compound	symmetry	case	method	result	experimental value
B2 MgAg	Pm3̄m, no. 221	-	PET-MAD-S 1.6 (machine-learned potential)	formation energy from the elements -0.22 eV atom⁻¹	formation enthalpy = -36.9 kJ/mol, or -0.191 eV per atom (at 273 K, by solution calorimetry)
rhombohedral TiFeCl₆	R3, no. 146	-	HSEsol	computed electronic band gap 1.71 eV	-
trigonal Pt₂Si₃C₃Sn₂	P3m1, no. 156	N_C defect (next to 1 Si), substituted fraction x = 1/12	PBE	density of states within about 0.4 eV of the Fermi energy 0.229 states/eV per atom	-
YScInN3	I4mm	(110) surface, 4.7 Å film	PBE	mean distance to the closest neighbouring atom 2.225 Å; film thickness t from the outermost nuclear positions 2.442 Å; smallest interatomic separation 2.092 Å	-
cubic TaC (tantalum monocarbide)	F4̄3m, no. 216	(110) facet, d_slab = 10.1 Å	LDA	E_vac − EF 4.31 eV	TaC (Fm-3m): work function = 3.93 eV (298 K)
Pt	Fm-3m	neutral N interstitial, 27-atom cell	r2SCAN	density of states within about 0.4 eV of the Fermi energy 1.196 states/eV per atom	-
1T-tantalum(IV) sulfide	-	2D form, 2 layers thick	optB88-vdW	density of states within about 0.2 eV of the Fermi energy 0.521 states/eV per atom	-
Sr2CN2Cl2	C2/m	(010) surface, 4.2 Å film	PBEsol	EA 1.95 eV	-
monoclinic W₃Mo₂	C2/m, no. 12	(110) facet, d_slab = 12.6 Å	PBEsol	E_vac − EF 4.33 eV	-
rhombohedral Sn₂BiNbO₆	R3, no. 146	2D form, 1-layer	LDA	EA 2.93 eV	-
trigonal CsKBr₂	P3̄m1, no. 164	(112̄0) facet, d_slab = 9.4 Å	PET-OMat-S (machine-learned potential)	surface energy per unit area 0.15 J/m^2	-
HfTi3O8	Cm	Bi substituting for Ti (site 1 of 3), 1 in 9	PBEsol	energy of substitution 7.18 eV	-
AgBiO2	R-3m	-	revPBE+D3(BJ)	CBM effective mass 0.43 m_e	-
monoclinic In₃Ga₃Al₂As₈	Pm, no. 6	-	PBEsol	calculated density 5.074 g/cm^3; mean distance to the closest neighbouring atom 2.483 Å; unit-cell parameter a 7.111 Å; b-axis lattice constant 4.105 Å; cell parameter along the c axis 13.53 Å; angle between the a and c axes of the conventional cell 90.03 deg	-
Co2B	I4/mcm	-	PBEsol	formation energy from the elements -0.28 eV atom⁻¹	-
Cu	-	(111) film, about 8 Å thick, with Co for the outermost Cu	PBE	magnetic moment 0.79 μB per atom	-